First-principles data

ThCoAl2Si in I4mm was studied in r2SCAN, where its formation enthalpy equals -0.61 eV/atom.

Within r2SCAN, U4B3C5 in Pmm2 is found to have a formation enthalpy of -0.43 eV/atom.

TiW4C5 in R-3m (no spin) was studied in r2SCAN, where its elastic shear modulus equals 254 GPa and its Young's modulus equals 621 GPa.

LiPbLuF6 in P-6 was studied in PBE0, where its magnetization M equals 0.00 μB per atom.

Within LDA, LuOs2 in P63/mmc is found to have a formation enthalpy of -0.35 eV/atom.

Within r2SCAN+rVV10, MnIrAs in P-62m is found to have an elastic shear modulus of 53.9 GPa and a Young's modulus of 147 GPa.

Within r2SCAN, LiCAF in R3 is found to have a r2SCAN high-frequency relative permittivity of 1.93.

BaCaIrH5 in P4/nmm was studied in r2SCAN, where its mean atomic volume equals 13.7 Å^3/atom.

TaFe3B2 in P6/mmm (no spin) was studied in PBE, where its crystallographic density D_x equals 10.25 g/cc, its atomization energy per atom equals 6.26 eV/atom and its Fermi-level density of states equals 1.00 per eV per atom.

Ra4FeO5 in Cmcm was studied in r2SCAN+U, where its maximum on-site magnetic moment equals 3.34 μB, its volume magnetization μ_0M equals 0.00 T and its ferromagnetic stabilization energy relative to the lowest competing magnetic order equals -55 meV per magnetic atom.

Within an optimally tuned hybrid (PBE-based, with a spin-orbit correction), InTeBr in P21/c is found to have an offset of the lowest direct gap above the band gap, calculated with the optimally tuned hybrid of 0.00 eV.

magnesium selenide in P4332 was studied in DD-RSH-CAM with spin-orbit coupling, where its calculated band-gap energy equals 4.24 eV. In the lab, MgSe (zinc blende, F-43m) shows a band gap of 4.05 eV (300 K).

DyPd2In in Fm-3m was studied in r2SCAN, where its mean atomic volume equals 19.1 Å^3/atom. In the lab, DyPd2In (Fm-3m) shows a volume of 18.97 Å³/atom (diffraction).

Within r2SCAN, La2AgAl3 in P6/mmm is found to have a maximum on-site magnetic moment of 0.09 μB, a volume magnetization μ_0M of 0.03 T, an unsigned degree of spin polarisation at E_F of 7 % and a ferromagnetic stabilization energy relative to the lowest competing magnetic order of 5 meV per magnetic atom.

Na3Si5B3O16 in P21 was studied in r2SCAN, where its formation enthalpy equals -2.77 eV/atom.

Within r2SCAN, CaPt2Al in R-3m is found to have a formation enthalpy of -0.98 eV/atom.

Within HSEsol, CsAuI3 in C2/m is found to have a formation enthalpy of -0.75 eV/atom.

Within r2SCAN, Ba2MgRhSn2 in P4/nmm is found to have a formation enthalpy of -0.65 eV/atom.

Within r2SCAN, NbMoFeB2 in Cmmm is found to have a magnetization M of 0.00 μB per atom.

Within r2SCAN, CaN in R-3m is found to have a mean atomic volume of 15.6 Å^3/atom.

Within r2SCAN, Na2Cu5S5 in P-6m2 is found to have a magnetization M of 0.00 μB per atom.

KOsWO6 in Imma was studied in r2SCAN+rVV10, where its calculated smallest direct gap equals 0.94 eV.

potassium triborate in P21/c was studied in r2SCAN+rVV10, where its K_0 equals 43 GPa.

Tl4(OCN)Cl3 in R3m was studied in r2SCAN, where its mean atomic volume equals 28.2 Å^3/atom.